Calculated properties

When FeMoCl6 (Cc) is calculated with r²SCAN+U+rVV10, the volume is 23.8 Å3/atom.

We ran HSE06 on Li2ZnO2 (Cm) and found that its enthalpy of formation is -1.71 eV atom⁻¹.

When RbLiBeF4 (I-4) is calculated with r2SCAN, the net spin moment is 0.00 μB/atom.

When Nb5Pd4P4 (I4/m) is calculated with PBE, the density ρ is 8.52 g/cm^3, the signed distance to the hull of all other phases (positive above) is 20 meV/atom, the cohesive energy per atom is 5.67 eV atom⁻¹ and the total density of states (TDOS) at E_F is 0.45 per eV per atom.

We ran r2SCAN on YF3 (P31c) and found that its r2SCAN-calculated ε_inf is 2.67. Experimentally, YF3 (Pnma) has an electronic permittivity of 2.453 (along c, 295 K, polarized infrared reflectance).

We ran r2SCAN on CaMg4O5 (R-3m) and found that its bulk modulus B_0 is 152 GPa.

We ran r2SCAN on ErAl3C3 (P63/mmc) (remark: 4f moments left out) and found that its net spin moment is 0.00 μB/atom.

When Na2Mg3Sn2 (Ibam) is calculated with r2SCAN, the net spin moment is 0.00 μB/atom.

We ran HSEsol on CsNbI4Cl2 (I-4m2) and found that its enthalpy of formation is -1.07 eV atom⁻¹.

When Sr2YbTaO6 (P21/c) is calculated with r2SCAN, the volume is 13.8 Å3/atom.

When GaSbO4 (Pnc2) is calculated with r²SCAN+rVV10, the volume is 10.5 Å3/atom.

We ran r²SCAN+rVV10 on RbAuBr3Cl (P21) and found that its volume is 31.2 Å3/atom.

We ran r2SCAN on Li5La6O6I13 (Cm) and found that its calculated band gap E_g is 1.73 eV.

We ran HSE06+D3 on Bi2TiO4Cl2 (I4/mmm) and found that its enthalpy of formation is -1.66 eV atom⁻¹.

We ran HSE06 with spin-orbit coupling on PbAl2S4 (I422) and found that its offset of the lowest direct bandgap above the fundamental bandgap (HSE06 hybrid functional with spin–orbit interaction) is 0.18 eV and its SOC-induced band gap narrowing (HSE06) is 0.81 eV.

When LiCoO2 (Fd-3m) is calculated with DD-r²SCANH, the minimum direct energy gap less the fundamental gap with the dielectric-dependent hybrid DD-r²SCANH is 0.00 eV.